First-principles data

Task: estimate the AM05 result for tetragonal La2Ru4ZnGe3 (P-4m2).
Answer: N(E) within ~0.2 eV of E_F 0.468 states/eV per atom

Task: estimate the HSE06 result for orthorhombic ordered In0.8Ga0.2As (Imm2).
Answer: calculated VBM–CBM gap 0.50 eV
Experimentally, In0.8Ga0.2As (alloy, F-43m) has a band gap of 0.51 eV (film, 300 K, direct, epitaxial single crystal on (100) GaAs, n = 1e17 to 1e18 cm-3, electroreflectance).

Q: What does SevenNet-0 (machine-learned potential) give for monoclinic Mg6Ti2NbPb3 (C2/m)?
A: The G_Hill is 16.37 GPa, the E_VRH is 44.92 GPa, the max. Γ phonon freq. (computed cell) is 244.3 cm⁻¹, the excess enthalpy over a mechanical mixture of P4/mmm Mg2TiPb and P4/mmm Mg2NbPb is -3.195 meV/atom, the Poisson's ratio (Hill) is 0.372 and the longitudinal sound speed in the polycrystalline material is 3.608 km/s.

Q: What does optPBE-vdW give for orthorhombic ZrSe5 (Cmcm) (uniaxial ε_[001] = -2.4%, ε_⊥ = 0) (remark: without LO-TO splitting)?
A: The highest optical phonon frequency at Γ is 289 cm⁻¹.

Task: estimate the r2SCAN result for rhombohedral La2ZnPdO6 (R-3).
Answer: E_form -2.42 eV/atom

Task: estimate the r2SCAN result for tetragonal LaNiCuSi2 (I-4m2) (with the lattice vectors of ZrNiCuSi2).
Answer: mean nearest-neighbour (NN) spacing 2.385 Å and average nearest-neighbor distance at the 16-coordinate La site 3.008 Å

Q: What does PBEsol give for tetragonal ZrTa2W3 (P4/mmm) (with the lattice vectors of ZrTa2Nb3)?
A: The ρ(300 K) is 16.9 μΩ·cm.

Q: What does r2SCAN give for Al2SSe2 (Imm2)?
A: The directionally averaged hole effective mass (harmonic mean) is 1.257 m_0.

Task: estimate the HSE06 result for YRhH6 (R-3m).
Answer: calculated VBM–CBM gap 1.91 eV

Task: estimate the PBEsol result for SrCaIr2Fe2Si4 (C222).
Answer: mean atomic volume 16.3 A^3/atom

Task: estimate the rSCAN result for orthorhombic ordered Si0.125Ge0.875 (Pmm2) (remark: doubtful: it includes the strain energy of another functional's geometry).
Answer: E_form 0.01 eV/atom

Q: What does HSE06 give for monoclinic ordered Ta0.5Nb0.5Ga (Pm)?
A: The calculated VBM–CBM gap is 0.00 eV.

Q: What does HISS give for tetragonal Zr2CuAs4 (P-4m2) ((001)-plane biaxial strain: +1.5%, cell clamped out of plane)?
A: The N(E) within ~0.2 eV of E_F is 0.145 states/eV per atom, the E_strained − E_unstrained is 7.619 meV/atom and the average in-plane stress (tensile positive) is 4.298 GPa.

Task: estimate the r2SCAN result for tetragonal Ni5SbTe2 (I4/mmm).
Answer: N(E) within ~0.2 eV of E_F 0.650 states/eV per atom

Q: What does PET-OMat-S (machine-learned potential) give for monoclinic wolframite-type CuWO4 (P2/c) (+1% biaxial strain in the (010) plane) (remark: not the ground state; without LO-TO splitting)?
A: The highest optical phonon frequency at Γ is 853 cm⁻¹.
In the lab, unstrained CuWO4 (P-1) shows a highest zone-centre phonon of 906 cm⁻¹ (single crystal, Raman scattering).

Q: What does SG4 give for monoclinic Pd2Cu3 (C2/m)?
A: The mean atomic volume is 12.8 A^3/atom.

Task: estimate the PBEsol result for tetragonal Sr3Y2Ag2O5Se2 (I4/mmm).
Answer: Debye characteristic temperature from elastic data 288.0 K

Q: What does Stillinger-Weber (force field) give for monoclinic ordered Cd0.25Zn0.75Se0.5Te0.5 (Cm) (+3.6% equibiaxial strain in (001))?
A: The mean atomic volume is 27.8 A^3/atom.

Task: estimate the RPA@r2SCAN result for hexagonal NbS (P-6m2) (remark: doubtful: it includes the strain energy of another functional's geometry).
Answer: E_form -1.12 eV/atom

Q: What does r2SCAN+D3(BJ) give for TiSnPtS6 (P3m1) (+3.6% shear strain between [1-100] and [11-20]) (remark: without LO-TO splitting)?
A: The highest optical phonon frequency at Γ is 381 cm⁻¹.

Q: What does HISS give for monoclinic Cu2SnS3 (under 3 GPa)?
A: The mean atomic volume is 19.3 A^3/atom.
In the lab, Cu2SnS3 (Cc) at ambient pressure shows a volume of 20.11 Å³/atom (diffraction).

Task: estimate the rVV10 result for trigonal ordered GeS0.5Se0.5Te (P3m1).
Answer: E_form -0.03 eV/atom

Task: estimate the HSE06 result for orthorhombic MgY3O (Pmmm).
Answer: lowest zone-centre optic mode frequency (negative when imaginary) 98.72 cm⁻¹

Q: What does HSE06 give for Cd2ZnSeTeS (Cc)?
A: The density ρ is 5.314 g/cm3, the mean nearest-neighbour (NN) spacing is 2.495 Å, the lattice constant a is 12.86 Å, the lattice parameter b is 7.382 Å, the lattice constant c is 6.963 Å and the conventional unit cell angle β is 90.57 °.

Task: estimate the PBEsol result for tetragonal CoPt7 (I4/mmm).
Answer: incompressibility 277 GPa

Task: estimate the WC result for Pb2SrHf2O7 (I4/mmm).
Answer: calculated VBM–CBM gap 2.52 eV

Task: estimate the PBEsol result for rhombohedral CsErS2 (R-3m) (-1.2% equibiaxial strain in (0001)) (remark: without LO-TO splitting).
Answer: highest optical phonon frequency at Γ 265 cm⁻¹

Task: estimate the HSE06 result for trigonal Al3PNSb (P3m1).
Answer: E_form -0.33 eV/atom

Task: estimate the vdW-DF2 result for Fe2NiSi (Imm2).
Answer: net spin moment 1.21 μ_B/atom
Experimentally, Fe2NiSi (inverse Heusler, Hg2CuTi type, F-43m) has a saturation moment per atom of 1.025 μB (SQUID magnetometry).

Q: What does PBEsol give for triclinic Au2InSn7 (P1)?
A: The N(E) within ~0.4 eV of E_F is 0.404 states/eV per atom, the G_Hill is 17.88 GPa, the E_VRH is 48.92 GPa, the max. Γ phonon freq. (computed cell) is 141.0 cm⁻¹, the Poisson's ratio (Hill) is 0.368 and the longitudinal sound speed in the polycrystalline material is 3.085 km/s.

Q: What does r2SCAN give for monoclinic LiSn2I5 (C2) (ε_[100] = +2%, uniaxial)?
A: The E_strained − E_unstrained is 0.784 meV/atom and the longitudinal stress in uniaxial tension (+) or compression (−) is 0.304 GPa.

Q: What does PBEsol give for cubic Pt (Fm-3m) (+1% equibiaxial strain in (110))?
A: The λ is 0.550 and the electron mean free path (EMFP) at 300 K is 5.765 nm.
When unstrained Pt (Fm-3m) is measured, the electron–phonon coupling constant is 0.6 (empirical, from tunnelling, Tc and specific heat).